Lattice constant c: theory against experiment

alpha-Sr2CrO4. In the lab it is 12.505 Å (powder XRD). Calculations give 12.73 Å with DFT (PBE), 12.65 Å with DFT (r2SCAN) and 12.52 Å with DFT (PBEsol).

Li2NbF6 (P-31m). Experiment gives 4.617 Å (Li2ZrF6 type, powder, X-ray diffraction). Calculations give 4.602 Å with DFT (r2SCAN).

CaMnBi2 (P4/nmm). Measurements give 11.08 Å (diffraction) and 11.069 Å (295 K, neutron powder diffraction). Calculations give 10.53 Å with DFT (PBEsol).

CsIn3 (I-4m2). Experiment gives 16.803 Å (diffraction). Calculations give 16.75 Å with DFT (PBEsol), 16.92 Å with DFT (r2SCAN) and 16.95 Å with hybrid DFT (HSE06).

K3BiAs6Se12 (P-3). Experiment gives 7.652 Å (single crystal). Calculations give 7.891 Å with DFT (r2SCAN) and 8.054 Å with hybrid DFT (HSE06).

Na2SnF6 (P42/mnm). Experiment gives 10.11 Å (trirutile) and 10.122 Å (trirutile). Calculations give 10.05 Å with DFT (r2SCAN).

Zr2CSe MAX phase (P63/mmc). Measurements give 12.518 Å (211 MAX phase, hexagonal, powder, XRD Rietveld refinement). Calculations give 12.58 Å with DFT (r2SCAN).

AlB2-type LuB2. Measurements give 3.704 Å (hexagonal) and 3.694 Å (hexagonal AlB2 type, powder XRD). Calculations give 3.621 Å with DFT (LDA), 3.699 Å with DFT (r2SCAN), 3.698 Å with DFT (PBE), 3.706 Å with hybrid DFT (HSE06) and 3.701 Å with PBE0.

CsGeI3 (R3m). Experiment gives 10.61 Å (293 K, diffraction). Calculations give 10.89 Å with hybrid DFT (HSE06), 10.94 Å with DFT (PBE), 10.92 Å with PBE0, 10.83 Å with DFT (r2SCAN) and 10.05 Å with DFT (LDA).

zeta-Nb4C3. Experiment gives 30.1 Å (laitakarite type). Calculations give 30.49 Å with DFT (r2SCAN), 30.41 Å with DFT (PBEsol) and 30.38 Å with PBE+D3(BJ).

Na (P63/mmc). Measurements give 6.154 Å (α, hP2, below 36 K) and 6.15 Å (hcp). Calculations give 6.23 Å with DFT (PBE) and 6.189 Å with DFT (PBEsol).

CdCl2-type CoCl2. Measurements give 17.41 Å (CdCl2 type, 298 K), 17.43 Å (CdCl2 type) and 17.359 Å (CdCl2 type). Calculations give 19.8 Å with hybrid DFT (HSE06), 17.92 Å with DFT (r2SCAN), 19.95 Å with DFT (PBE), 17.09 Å with r2SCAN+rVV10 and 19.8 Å with PBE0.